Calculated properties

[PBE+U] triclinic Sr2La2V4O11 (P1, No. 1): magnetic moment = 0.00 μB/atom
[r2SCAN] orthorhombic CoMnNiO4 (Imma, No. 74): magnetic moment = 0.29 μB/atom
[PBEsol] tetragonal Sr2ZrRuO6 (I4/m, No. 87), +2% equibiaxial strain in (001), other strain components zero: magnetic moment = 0.20 μB/atom
[PBE+U] triclinic NaAg2NiF6 (P1, No. 1): magnetic moment = 0.30 μB/atom
[PBE] MnCoPt3Fe3 (P-4m2): magnetic moment = 1.86 μB/atom
[r2SCAN] trigonal CaMn2P2 (P-3m1, No. 164), magnetic moments reversed on every other (11-20) plane: magnetic moment = 0.00 μB/atom
[r2SCAN] cubic neodymium orthoferrite (Pm-3m, No. 221), external pressure of 20 GPa (remark: not the ground state): magnetic moment = 1.31 μB/atom
[r2SCAN] CuFeV2O6 (R3): magnetic moment = 0.68 μB/atom
[WC] trigonal FeCoCu (P3m1, No. 156): magnetic moment = 1.15 μB/atom
[PBE+U] rhombohedral Ba3Mn2O6 (R-3c, No. 167): magnetic moment = 0.18 μB/atom
[LDA+U] NiClI, two-dimensional structure, biaxial in-plane strain ε = +2.4% (remark: doubtful): magnetic moment = 0.67 μB/atom
[PBE] hexagonal CrNbN2 (P-6m2, No. 187), magnetic moments reversed on every other (10-11) plane: magnetic moment = 0.00 μB/atom
[LDA] Pb2CoReO6 (I4/m): magnetic moment = 0.25 μB/atom
[PBEsol] orthorhombic TiTaO4 (Cmmm, No. 65): magnetic moment = 0.10 μB/atom
[r2SCAN] hexagonal RbVBr3 (P6_3/mmc, No. 194): magnetic moment = 0.60 μB/atom
[PBEsol] hexagonal ScMn6Sn3Si3 (P-6m2, No. 187), +2.4% (0001) biaxial strain: magnetic moment = 0.90 μB/atom
[PBE] tetragonal neodymium antimonide (I4/mmm, No. 139): magnetic moment = 0.00 μB/atom [measured: NdSb (Fm-3m): saturation moment per atom 1.405 μB (single crystal, in a saturating field, 1.8 K, high-field magnetization)]
[r2SCAN] orthorhombic BaYFe3O7 (Cmm2, No. 35): magnetic moment = 0.42 μB/atom
[LDA] TaMnRuAl (F-43m), -1.5% biaxial strain in the (001) plane: magnetic moment = 0.19 μB/atom
[PBE] rhombohedral Mn3FeGe4 (R3, No. 146), external pressure of 2 GPa: magnetic moment = 0.89 μB/atom
[PBE] cubic TaCo2 (Fd-3m, No. 227): magnetic moment = 0.19 μB/atom
[PBEsol] cubic Li2NiIn (F-43m, No. 216), cell parameters taken from Li2PdIn: magnetic moment = 0.00 μB/atom
[optB86b-vdW] monoclinic Mn3Fe3Ga2 (C2/m, No. 12), +2.4% (010) biaxial strain: magnetic moment = 1.23 μB/atom
[revPBE] rhombohedral lanthanum orthoferrite (R-3c, No. 167), initial structure: R-3c: magnetic moment = 0.60 μB/atom [measured: LaFeO3 (orthorhombic perovskite, Pnma): saturation moment per atom 0.0088 μB (single crystal, in a saturating field, weak ferromagnetic moment of canted antiferromagnet)]